HISS run on HfRu5Si4 in P4/mmm finished: N(E) within ~0.2 eV of EF = 0.226 states/eV per atom
OFR2 run on TlInTe in C2/m (remark: doubtful: it includes the strain energy of another functional's geometry) finished: formation energy per atom = -0.3 eV atom⁻¹
r2SCAN meta-GGA run on tetragonal In2Nb3Ta3 in I4mm finished: average volume per atom = 19 Å3/atom
HSE12s run on hexagonal ScP in P6_3/mmc, initial structure: wurtzite finished: N(E) within ~0.2 eV of EF = 0.028 states/eV per atom
DFT (PBEsol) run on monoclinic AgPd2Sr2 in C2/c finished: N(E) within ~0.2 eV of EF = 0.327 states/eV per atom, Voigt–Reuss–Hill shear modulus = 22.73 GPa, Young's modulus (Voigt–Reuss–Hill average) = 60.28 GPa, E − E(Immm) = 11.14 meV/atom, Poisson's ratio νH in the Hill approximation = 0.326, polycrystalline P-wave velocity = 3.546 km/s
DD-r2SCANH run on monoclinic Au3AlO6 in C2/m, +1% [010] uniaxial strain, lateral dimensions fixed finished: computed E_gap = 2.3 eV
DFT (PBEsol) run on rhombohedral Bi2Cu3KRb2 in R-3m finished: lowest ω_opt(Γ) (< 0 if imaginary) = -55.32 cm⁻¹, absorption edge at α = 10 μm⁻¹ = 1.593 eV, spectral reflectance at 589 nm = 45.19 %, real part of the complex refractive index at 589 nm = 4.133, extinction coefficient at 589 nm = 1.953, real part of the complex refractive index at 193 nm = 0.853
BEEF-vdW run on tetragonal AgGdS2 in I4_1md finished: magnetic moment per atom = 1.8 μB/atom
r2SCAN meta-GGA run on K2ZrF6 in P-62m finished: computed min. direct gap = 7.441 eV
DFT (PBEsol) run on trigonal Sn3Au3CuAg in P3m1, -1.5% isotropic strain within the (10-10) plane (remark: doubtful) finished: elastic strain energy = 2.383 meV/atom
DFT-LDA run on tetragonal NiPtFeCo in P4mm finished: N(E) within ~0.2 eV of EF = 1.085 states/eV per atom, average Fermi velocity = 2.185 10⁵ m/s, spin polarization around the Fermi energy = -68.66 %, largest local magnetic moment (spin contribution) = 2.790 μB
DFT (PBEsol) run on monoclinic CuBS2 in P2_1 finished: lowest ω_opt(Γ) (< 0 if imaginary) = 97.79 cm⁻¹
r2SCAN+D3(BJ) run on TaWNb2S8 in P3m1 finished: density = 5.844 g/cm3, mean NN distance = 2.452 Å, lattice parameter a = 3.287 Å, lattice parameter c = 24.51 Å, ⟨dNN⟩ (Nb site, 6-fold coordination) = 2.461 Å
DFT-LDA run on triclinic InAsS3Se in P1 finished: harmonic mean of the directional hole effective masses = 0.882 m₀
r2SCAN meta-GGA run on monoclinic MgGeIn2Sb2O8 in Cm, at the lattice parameters of MgGeAl2In2O8 finished: mean NN distance = 1.949 Å, d_avg (Sb site to first-shell neighbours) = 2.125 Å
HSE06 hybrid DFT run on orthorhombic Al6NiIrTi4 in Imm2 finished: average volume per atom = 15 Å3/atom
PET-OMAD-S (machine-learned potential) run on hexagonal GaPdLa in P-6m2 (remark: doubtful: it relaxed to a cell whose proportions differ from the given one's by over 8%) finished: bulk modulus K = 74 GPa
HSE06 hybrid DFT run on hexagonal CaSb in P6_3/mmc finished: computed E_gap = 0.0 eV
r2SCAN meta-GGA run on cubic IrMn3 in Pm-3n (remark: not the ground state) finished: average volume per atom = 15 Å3/atom
SevenNet-0 (machine-learned potential) run on tetragonal Bi4CaO6Br2 in I4/mmm (remark: doubtful: it includes the strain energy of another functional's geometry) finished: formation energy per atom = -1.5 eV atom⁻¹
r2SCAN meta-GGA run on trigonal Ni6PdSi4 in P3m1 finished: average volume per atom = 12 Å3/atom
HSE12s run on monoclinic Zr4Pt4CN in C2/m finished: computed E_gap = 0.0 eV
r2SCAN meta-GGA run on monoclinic SiO2 in P2_1/c, -2% isotropic strain within the (001) plane (remark: doubtful) finished: computed E_gap = 6.5 eV; vs experiment: unstrained SiO2 (phase not stated): band gap = 9.0 eV (indirect)
DFT (PBEsol) run on monoclinic Pd4CrTi in C2/m (remark: not the ground state; without LO-TO splitting) finished: highest optical phonon frequency at Γ = 242 cm⁻¹
PET-OMat-S (machine-learned potential) run on Hf8Zn in I4/mmm finished: Voigt–Reuss–Hill shear modulus = 40.86 GPa, Young's modulus (Voigt–Reuss–Hill average) = 107.0 GPa, second-order elastic constant C11 = 156.3 GPa, second-order elastic constant C12 = 57.03 GPa, second-order elastic constant C13 = 75.91 GPa, second-order elastic constant C33 = 117.2 GPa
mBEEF run on tetragonal Al2Pd2FeMnTi2 in P-4m2 finished: N(E) within ~0.2 eV of EF = 0.233 states/eV per atom, spin polarization around the Fermi energy = 63.24 %, largest local magnetic moment (spin contribution) = 1.470 μB
vdW-DF2 run on monoclinic FeSc4SeS2 in P2/m finished: average volume per atom = 20 Å3/atom
DFT (PBEsol) run on rhombohedral In4BNP4 in R3m, at the lattice parameters of Ga4BNP4 finished: N(E) within ~0.2 eV of EF = 0.083 states/eV per atom
r2SCAN+D3(BJ) run on triclinic CuS2C2O6F6 in P-1 finished: lattice parameter a = 4.729 Å, b-axis lattice constant = 4.872 Å, lattice parameter c = 10.52 Å, density = 2.885 g/cm3, mean NN distance = 1.427 Å, shortest S–X distance (X in the first shell) = 1.433 Å; vs experiment: a = 4.99 Å (synchrotron X-ray powder diffraction, on the paper's own axes)
r2SCAN meta-GGA run on SrZn3Ga in I4mm finished: N(E) within ~0.2 eV of EF = 0.420 states/eV per atom
r2SCAN meta-GGA run on cubic Ti3MgC in Pm-3m finished: formation energy per atom = -0.4 eV atom⁻¹
HSE06+D3(BJ) run on monoclinic C6H10Se6 in C2, at p = 6 GPa finished: computed min. direct gap = 1.670 eV